DFT results

In3 S1 Se2 (Cm, no. 8), 2D sheet, 2-layer slab; PBE0@PBE; calculated direct gap E_g,dir 2.477 eV
Ge2 Hf1 O8 Zr1 (I-4m2, no. 119), neutral antisite zirconium on the germanium sublattice (site 2 of 2), 36 atoms per supercell, pure elements as reference; PBE (remark: doubtful: it includes the strain energy of another functional's geometry); ΔE_f -2.92 eV
Sb2 Se2 Te1 (R-3m, no. 166); PBE+D3(BJ); atomic volume 27.9 Å³ per atom; vs experiment: Sb2 Se2 Te1 (R3m): volume 28.79 Å³/atom (diffraction)
SnGe2 (Cm); PBEsol; atomic volume 26.7 Å³ per atom
elemental silicon-XII, neutral carbon interstitial, 32 atoms per supercell, pure elements as reference; PBEsol (remark: doubtful: it includes the strain energy of another functional's geometry); ΔE_f 2.26 eV
galena (lead monosulfide), (001) face, film thickness 8.9 Å; HSE06; electron affinity 3.26 eV; vs experiment: PbS (Fm-3m): electron affinity 4.6 eV (300 K)
Al1 Hf5 N8 (Pm, no. 6), close dopant pair; PBEsol; energy change ΔE on forming the pair from isolated defects 0.315 eV
Mn1 Sc2 Se4 (Fd-3m, no. 227), neutral scandium vacancy, 28 atoms per supercell; r2SCAN; net μ_spin per cell 17 Bohr magnetons; maximum local spin moment 4.310 Bohr magnetons
Ga1 O6 Y3 (R3, no. 146); PBE; aggregate shear-wave velocity V_S 3.286 km/s; Debye temperature (elastic) 460.9 K
BiSbS3 (R3m), sheet, 3 layers; LDA; calculated band gap 0.33 eV
Hf1 N2 Ti1(100) (P4/nmm, no. 129), film thickness 9.4 Å; PBEsol; vacuum work function 3.05 eV
Al4 As3 In4 Sb5 (Cm, no. 8), neutral antisite indium on the antimony sublattice (site 3 of 5), 48 atoms per supercell, pure elements as reference; PBEsol; ΔE_f 2.20 eV
rock-salt PbTe (Fm-3m), (001) surface, 12.9 Å film; HSE06@PBE; electron affinity 3.37 eV; vs experiment: PbTe (Fm-3m): electron affinity 4.6 eV
B2 Nb1 Sc1(100) (Pmn21, no. 31), film thickness 6.3 Å; r2SCAN; vacuum work function 3.50 eV
Co1 Ni1 Si6 V1(100) (I4mm, no. 107), film thickness 3.6 Å; PBE; vacuum work function 4.56 eV
Al1 In2 P1 Sb2(010) (Imm2, no. 44), film thickness 4.4 Å; PBEsol; γ_surf 0.48 J/m2
As1 O5 Sb1 (C2/c, no. 15); PBE; m_e* 0.45 m_0
InAl3O6 (R3), neutral Li interstitial, 40-atom cell; r2SCAN; calculated widest gap in the density of states around E_F 3.945 eV; calculated energy gap between occupied and unoccupied states 0.000 eV
W (Im-3m), (111) surface, 3.6 Å film; PBE; DOS within ~0.2 eV of E_F 1.714 states/eV per atom
yttrium diboride, slab model of the (11-20) surface, ~12 Å thick; PBEsol; vacuum work function 2.97 eV
WSSe, Cr substituting for W in a sheet, 14.3% Cr; HSEsol (remark: doubtful); electron affinity 3.69 eV
niobium(IV) selenide (P63/mmc, no. 194), 2D sheet, 4-layer slab; LDA; vacuum work function 5.84 eV; vs experiment: NbSe2 (P63/mmc): work function 5.9 eV
Al1 B6 Mg2 (P6/mmm, no. 191), neutral boron vacancy (site 1 of 2), 36 atoms per supercell, pure elements as reference; PBE (remark: doubtful: it includes the strain energy of another functional's geometry); ΔE_f 2.51 eV
Cr2 Mo1 Si6 (C222, no. 21), tantalum-on-molybdenum substitution, 1 in every 4 substituted; PW91 (remark: doubtful: it includes the strain energy of another functional's geometry); substitution energy E_sub 0.42 eV